Computed values

compound  space group  case  functional  remark  hole mass (harmonic mean over directions) [m_e]  experiment
NbScO4  P-4m2, No. 115  external pressure of 12 GPa  mBJ  -  1.242  -
Bi2O2Se  I4/mmm, No. 139  -  GLLB-SC  doubtful  0.589  hole mass 2.41 m_e (single crystal, longitudinal, ARPES)
Al2GaInN4  Pm, No. 6  -  optB88-vdW  -  1.026  -
GaZnScO4  R3m, No. 160  -  GGA-PBEsol  doubtful  1.368  -
TiMnCu2S4  I-42m, No. 121  -  GGA-PBE  not the ground state; doubtful  0.784  -
ZrPtS2Se2  Pm  -  r2SCAN+D3(BJ)  doubtful  0.622  -
MgIn2SiO6  P-6m2  -  GGA-PBE  doubtful  9.181  -
BiLiSCl2  Cmcm, No. 63  -  r²SCAN  doubtful  1.150  -
Ca3P4  Fdd2, No. 43  -  r²SCAN  -  1.314  -
Al3B4N7  Cm  at 4 GPa  LDA  -  1.143  -
ZrAg2BaTe4  Cmm2, No. 35  external pressure of 4 GPa  GGA-PBEsol  -  0.449  -
Zn5Sn3Se7Te  Pm, No. 6  -  TASK  -  0.898  -